Compound	Space group	Case	Theory	Remark	Result	measured
Ta2Zn	Fmmm	-	vdW-DF-cx	-	DOS near E_F (about ±0.2 eV) 0.793 states/eV per atom; mean carrier speed at the Fermi energy 4.591 10⁵ m/s	-
Hf2TaNiSi4	Pmm2	-	r2SCAN-L	-	calculated energy gap 0.00 eV	-
MgCdZnS3	P63mc	-	GGA-PBEsol	-	volume 22.1 Å3/atom	-
LaTa2Ge2	I4/mmm	-	TASK	-	DOS near E_F (about ±0.2 eV) 0.262 states/eV per atom	-
CsHI2	I4/mcm	-1.5% uniaxial strain parallel to [100]	GGA-PBEsol	-	hole effective mass (harmonic mean over directions) 0.912 m_e; strain energy per atom 0.290 meV atom⁻¹; longitudinal stress in uniaxial tension (+) or compression (−) -0.154 GPa	-
Ca3ZnO	Pm-3m	+2% (110) biaxial strain	GGA-PBEsol	-	DOS near E_F (about ±0.2 eV) 0.660 states/eV per atom; strain energy per atom 5.508 meV atom⁻¹; mean in-plane stress σ_∥ (positive = tensile) 2.027 GPa	-
C52H46O4	P-1	3 GPa	PET-MAD-S 1.6+D3(BJ) (machine-learned potential)	-	lowest optical-branch frequency at the BZ center (negative for an imaginary mode) 36.33 1/cm	-
HfOI2	R3m	1.5 GPa	HSE06+D3	-	relative volume change -4.880 %	-
MgNb2O6 (magnesium niobate)	P-31m	-	HSE12	-	calculated energy gap 5.22 eV	MgNb2O6 (Pbcn): optical gap = 4.2 eV (single crystal, 15 K, optical absorption edge)
Mn3FeCo2Ni6	Pmm2	-	r²SCAN	doubtful: it relaxed to a cell whose proportions differ from the given one's by over 8%	DOS near E_F (about ±0.4 eV) 0.581 states/eV per atom; degree of spin polarisation around E_F -49.14 %; highest spin moment of any atom 3.632 μ_B	-
PbHgS2	P21/m	-	GLLB-SC	-	conduction-band effective mass 0.20 m_e	-
Ni12AlP3	P4/mmm	-	r2SCAN+rVV10	-	DOS near E_F (about ±0.4 eV) 0.726 states/eV per atom	-
Ta3W13	Amm2	-	GGA-PBEsol	-	volume 16.0 Å3/atom	-
Rb4ZrTiBi4	I222	-	PET-OMat-S (machine-learned potential)	-	modulus of rigidity (Hill average) 4.63 GPa; E_VRH 12.42 GPa; Poisson's ratio (Voigt–Reuss–Hill average) 0.343; polycrystalline longitudinal sound velocity 2.001 km s⁻¹; S-wave velocity of the polycrystalline material 0.979 km s⁻¹; elastic Debye temperature θ_D 91.84 K	-
Mg3CdHf4Co6	Pm	-	vdW-DF2	-	heat of formation -0.15 eV per atom	-
Ag4CuIn	F-43m	-	MACE-MPA-0 (machine-learned potential)	-	heat of formation 0.21 eV per atom	-